Computed values

According to DFT (PBEsol), CaZn₇O₈ in P3m1 (+1.5% biaxial strain in the (10-10) plane) (remark: doubtful) has an εs of 10.2.
At the DFT (PBEsol) level, MgYGaO₄ in Imma shows an εs of 12.9.
At the DFT (PBEsol) level, MgSnPAs in Cc (remark: doubtful) shows an εs of 13.2.
At the DFT (PBEsol) level, LuSi2NbO8 in I-4 shows an εs of 17.5.
According to r2SCAN+D3(BJ), Ba₂Ca₂O₂SeTe in P3m1 has an εs of 10.1.
At the r2SCAN meta-GGA level, La₂HfZrO₇ in Cm (at 10 GPa) shows an εs of 24.0.
At the r2SCAN meta-GGA level, BeZn₃Te₄ in I4̄2m (+2% biaxial strain in the (001) plane) shows an εs of 10.3.
At the r2SCAN+D3(BJ)-ATM level, BaSrHfPtO₆ in Cm shows an εs of 21.1.
According to DFT (PBEsol), Sr₂Ca₄TeSe₅ in C2 has an εs of 12.5.
According to DFT (PBEsol), Rb₃SO₄F in P4̄3m has an εs of 5.9.
According to DFT (PBEsol), AcInF₆ in R3̄m (at 8 GPa) has an εs of 15.5.
At the DFT (PBEsol) level, Sc₂Bi₃Sb₃S₁₂ in R3 shows an εs of 33.6.
According to r2SCAN+D3(BJ)-ATM, MgY₂F₈ in C2/m has an εs of 8.2.
At the r2SCAN meta-GGA level, AlPS₃Se in P1 (+1.6% biaxial strain in the (001) plane) shows an εs of 7.2.
At the DFT (PBEsol) level, CsRbNa₂S₂ in P4mm shows an εs of 9.2.
According to r2SCAN meta-GGA, CaO (+0.8% uniaxial strain along [110]) has an εs of 14.2. Experimentally, unstrained CaO (Fm-3m) has a static permittivity of 11.8 (283 K, dielectric measurement at 2 MHz).
According to r2SCAN meta-GGA, BaSrLuAsO₆ in F4̄3m has an εs of 22.3.
According to r2SCAN meta-GGA, GaPOS3 in P1 has an εs of 7.1.
At the DFT (PBEsol) level, Ra₄AsP₃H₄ in R3m (remark: doubtful) shows an εs of 16.1.
According to DFT (PBEsol), SiGeO4 in Cc (-0.8% biaxial strain in the (001) plane) has an εs of 4.6.
At the DFT (PBEsol) level, CsInO₂ in R3̄m shows an εs of 14.1.
At the DFT (PBEsol) level, Al₄S₄TeSe in Imm2 shows an εs of 7.9.
At the DFT (PBEsol) level, Mg₂CdSe₂Te in Cmc2₁ (-2% uniaxial strain along [100]) shows an εs of 8.6.
According to r2SCAN meta-GGA, CaAuF₅ in P1̄ (+0.5% biaxial strain in the (001) plane) has an εs of 5.9.
At the DFT (PBEsol) level, BeOsSi in I4mm shows an εs of 33.2.
According to r2SCAN meta-GGA, Cd₂Mg₂STe₂Se in Amm2 has an εs of 8.6.
According to r2SCAN meta-GGA, alpha-Bi₂O₃ (+0.8% biaxial strain in the (001) plane) has an εs of 31.5. As measured, unstrained Bi2O3 (P21/c) has a static permittivity of 18.2 (298 K, at 2 MHz).
According to r2SCAN meta-GGA, RhAsS in P2₁3 has an εs of 20.1.
At the r2SCAN meta-GGA level, BaSrCa₂O₂Te₂ in P3m1 shows an εs of 11.8.
At the SOGGA level, Al₂TeSe₄ in I4/m (-3% uniaxial strain along [110]) shows an εs of 17.7.
At the DFT (PBEsol) level, BaSrTi₂N₄ in I4̄ shows an εs of 19.5.
According to DFT (PBEsol), PbF₃ in Fm3̄m has an εs of 8.4.